ordered NbAs0.25P0.75 (C2, no. 5), V_P^{×} defect (site 1 of 2), supercell size: 32 atoms, reference: pure elements by r2SCAN+D3(BJ) (remark: doubtful: it includes the strain energy of another functional's geometry) -> formation energy 4.86 eV
AgSeTl (Pnma, no. 62), (010) face, 7.0 Å thick film by PET-OMAD-S (machine-learned potential) -> surface energy 0.31 J/m²
ordered W0.75Mo0.25S2 (Pmm2, no. 25), Br_S defect (site 2 of 4), on 1 of 16 sublattice sites by PW91 (remark: doubtful) -> net spin moment of the cell 0.000 μB, largest spin moment on one atom 0.000 μB
Mo3S4Se4W (P3m1, no. 156), V_Se^{×} defect (site 3 of 4), simulation box of 36 atoms by optB88-vdW -> calculated widest gap near the Fermi level 0.275 eV, calculated gap between filled and empty levels 0.275 eV
AlAs5Ga7PSb2 (Pm, no. 6) by PBEsol -> energy of mixing from Ga7AlP3As5 and Ga7AlSb3As5 in the Pm structure 13.06 meV/atom
CoO2Pt delafossite, Pt_Co^{×} defect, simulation box of 28 atoms by PBEsol (remark: doubtful) -> density of states within about 0.4 eV of the Fermi level 0.317 states/eV per atom
Li16NbOP8Ta (R3, no. 146) by PBEsol -> hole mass (harmonic mean over directions) 1.151 m_e, energy of mixing from Li16Ta2P8O and Li16Nb2P8O in the R-3 structure -0.008 meV/atom
AlCo2Cu (C2/c, no. 15), (001) face, 8.3 Å thick film by PBEsol -> density of states within about 0.2 eV of the Fermi level 1.037 states/eV per atom, spin polarisation near the Fermi level -48.80 %, largest spin moment on one atom 1.381 μB
Co2Fe (P-3m1, no. 164), (0001) face, 18.5 Å thick film by LDA (remark: doubtful: it includes the strain energy of another functional's geometry) -> surface energy 2.75 J/m²
AsCs2PZr (Immm, no. 71) by SevenNet-l3i5 (machine-learned potential) (remark: doubtful: it relaxed to a cell whose proportions differ from the given one's by over 8%) -> formation energy -0.37 eV per atom
In2Te5 (Cmc21), sheet, 1 layer by PBE0@PBE -> electron affinity 3.35 eV
MoW2 (Fmmm, no. 69) by PBE -> volume 16.1 Å³ per atom
β-trisilicon tetranitride, V_Si^{×} defect, 28-site supercell, μ_Si at the Si-rich limit by r2SCAN (remark: doubtful: it includes the strain energy of another functional's geometry) -> formation energy 12.18 eV
Cu2PdPt (C2/m, no. 12), (010) face, 4.1 Å thick film by PBE -> density of states within about 0.2 eV of the Fermi level 1.108 states/eV per atom
Li3Mg2 (C2/m, no. 12), (100) face, 21.6 Å thick film by PBE -> mean distance to the nearest neighbour 2.921 Å, distance between the film's outermost nuclei 19.27 Å, shortest distance between two atoms 2.888 Å
defect chalcopyrite CdGa2Se4 (I-4) by TPSS -> calculated widest gap near the Fermi level 1.566 eV, calculated gap between filled and empty levels 1.566 eV [expt.: band gap 2.47 eV (powder, 295 K, diffuse reflectance)]